Calculated properties

| Crystal | Symmetry | System | measured | Theory | Remark | Result |
|---|---|---|---|---|---|---|
| TiZr2Ge | R-3m | - | - | SevenNet-l3i5 (machine-learned potential) | not the ground state | C11 135.5 GPa; C12 109.5 GPa; C13 101.9 GPa; C33 143.1 GPa; C44 5.45 GPa; highest Gamma-point phonon wavenumber of the calculated cell 201.0 cm^-1 |
| GeTeO4 | Cmmm | - | - | GGA-PBE | - | calculated smallest direct gap 1.642 eV |
| cubic hafnia | - | - | HfO2 (phase not stated): band gap = 5.5 eV (approximate) | PBE0@PBE | - | calculated E_gap 6.36 eV |
| SnGeSi4 | Imm2 | - | - | GGA-PBEsol | - | E_form 0.09 eV/atom |
| platinum nickel silicide PtNi3Si4 | R3, rhombohedral | - | - | LDA | - | E_form -0.45 eV/atom |
| cubic boron antimonide | - | - | - | GW (G0W0 from PBE) | - | calculated smallest direct gap 3.492 eV |
| gold bismuth niobium oxide AuBiNb2O6 | Pmm2, orthorhombic | - | - | GGA-PBEsol | - | calculated density 8.798 g cm⁻³; average nearest-neighbor distance 2.062 Å; unit cell dimension a 3.672 Å; unit-cell edge length b 7.600 Å; c lattice constant 4.652 Å; mean Nb-site bond distance (CN = 5) 1.990 Å |
| zinc-blende aluminum phosphide | F-43m, cubic | under uniaxial strain of -1.5% in the [001] direction | - | GGA-PBE | - | cell volume per atom 20.8 Å^3/atom |
| CGe3Si2 | Cm, monoclinic | - | - | GGA-PBEsol | - | distance from carbon to the closest atom in its first coordination shell 1.886 Å; maximum first-shell C–neighbour separation r_max 2.109 Å |
| Mo2VReS8 | P-6m2 | - | - | LDA | doubtful: it includes the strain energy of another functional's geometry | E_form -1.02 eV/atom |
| niobium zirconium molybdenum boride NbZr2MoB8 | Pmmm, orthorhombic | - | - | PET-OMat-S (machine-learned potential) | - | E_form -0.74 eV/atom |
| ordered CdS0.5Te0.5 | Cm, monoclinic | ε_biax = +2% in the (010) plane | - | PET-OMAD-S+D3(BJ) (machine-learned potential) | - | cell volume per atom 28.7 Å^3/atom |
| ferroelectric lithium niobate | R3c, rhombohedral | - | LiNbO3 (R-3): highest zone-centre phonon = 738 cm⁻¹ (powder, Raman scattering) | GGA-PBEsol | without LO-TO splitting | highest Γ-point phonon frequency 877 cm^-1 |
| ordered Sn0.5Ge0.5N | Ima2, orthorhombic | ε_biax = -2.25% in the (001) plane | - | LDA | - | electron effective mass m* 0.26 m_0 |
| Cd2SSe2Zn | I-4m2, tetragonal | - | - | LDA | doubtful: it includes the strain energy of another functional's geometry | E_form -0.59 eV/atom |
| ordered Sn0.125Ge0.875 | R3m, rhombohedral | - | - | MACE-MPA-0 (machine-learned potential) | - | cell volume per atom 24.8 Å^3/atom |
| B2 cobalt aluminide | Pm-3m, cubic | under 12 GPa | - | LDA | - | N(E) within ~0.2 eV of EF 0.365 states/eV per atom; mean Fermi velocity ⟨vF⟩ 3.186 10⁵ m/s |
| HfS5Se5Sn3Ti | P3m1, trigonal | ε_biax = -2.25% in the (0001) plane | - | PBE0 | - | calculated E_gap 1.07 eV |
| NaLuBiI | P4/mmm | - | - | MACE-MPA-0 (machine-learned potential) | - | cell volume per atom 31.6 Å^3/atom |
| CN2Ta6 | P312, trigonal | - | - | LDA | - | N(E) within ~0.2 eV of EF 0.290 states/eV per atom |
| lutetium yttrium aluminum oxide LuYAl2O6 | Imm2, orthorhombic | at the lattice parameters of LaYAl2O6 | - | MACE-MPA-0+D3(BJ) (machine-learned potential) | without LO-TO splitting | highest Γ-point phonon frequency 701 cm^-1 |
| intermetallic MnPtBi | P42/mmc, tetragonal | - | - | MACE-MPA-0 (machine-learned potential) | - | incompressibility 86 GPa |
| vacancy-ordered double perovskite cesium tellurium iodide | - | - | optical gap = 1.52 eV (optical) | HSE06 | - | calculated E_gap 1.82 eV |
| tin platinum selenide Sn2PtSe6 | P-3m1, trigonal | under uniaxial strain of -1.2% in the [11-20] direction | - | PBE+D3(BJ) | - | cell volume per atom 23.4 Å^3/atom |